{"compound": "Ag3PSe4", "space_group": "Pmn21", "method": "PET-OMat-S+D3(BJ) (machine-learned potential)", "V/N [Å^3/atom]": 23.6}
{"compound": "V2MoO6", "space_group": "P-31m", "method": "DFT (r2SCAN)", "V/N [Å^3/atom]": 10.1}
{"compound": "C26H16S2", "space_group": "P2/c", "method": "rVV10", "V/N [Å^3/atom]": 10.2, "lab value": "volume 10.57 Å³/atom (173 K, diffraction)"}
{"compound": "Sr2Ni2As2N", "space_group": "C2/m", "system": "+1% axial strain in the [001] direction", "method": "SevenNet-l3i5 (machine-learned potential)", "V/N [Å^3/atom]": 20.0}
{"compound": "L12 Pt3Sn", "space_group": "Pm-3m", "system": "-1% uniaxial strain along [111]", "method": "PET-OMAD-S (machine-learned potential)", "V/N [Å^3/atom]": 16.0, "lab value": "unstrained Pt3Sn (Pm-3m): volume 16.00 Å³/atom (diffraction)"}
{"compound": "ordered AlP0.4As0.6", "space_group": "Imm2", "method": "DFT (r2SCAN)", "V/N [Å^3/atom]": 21.9}
{"compound": "Nb8Pd", "space_group": "Fmmm", "method": "r2SCAN+SOC", "V/N [Å^3/atom]": 17.6}
{"compound": "Co6CuAg", "space_group": "Pmm2", "system": "at 7.5 GPa", "method": "CHGNet 0.3.0 (machine-learned potential)", "V/N [Å^3/atom]": 11.5}
{"compound": "Hf2NiCu3AlGa", "space_group": "P3m1", "system": "+1.5% biaxial strain in the (0001) plane", "method": "DFT (r2SCAN)", "V/N [Å^3/atom]": 15.0}
{"compound": "TiNiAl6", "space_group": "C2", "method": "DFT (PBEsol)", "V/N [Å^3/atom]": 14.7}
{"compound": "NaSrRhF6", "space_group": "P312", "method": "DFT (PBEsol)", "V/N [Å^3/atom]": 15.0}
{"compound": "TiRhCo2", "space_group": "P4/mmm", "method": "mBEEF", "remark": "doubtful: a missing or small moment may come from starting with too little spin, or none", "V/N [Å^3/atom]": 12.0}
{"compound": "KNaPuCl6", "space_group": "Cm", "method": "DFT (PBEsol)", "V/N [Å^3/atom]": 28.8}
{"compound": "Cu3Bi", "space_group": "P63/mmc", "method": "PET-OMAD-S (machine-learned potential)", "V/N [Å^3/atom]": 15.5}
{"compound": "CuZrP2", "space_group": "P4/nmm", "system": "at 3 GPa", "method": "DFT (PBEsol)", "V/N [Å^3/atom]": 14.4}
{"compound": "CsRbBrI", "space_group": "P4/mmm", "system": "-1% axial strain in the [100] direction", "method": "DFT (PBEsol)", "V/N [Å^3/atom]": 48.4}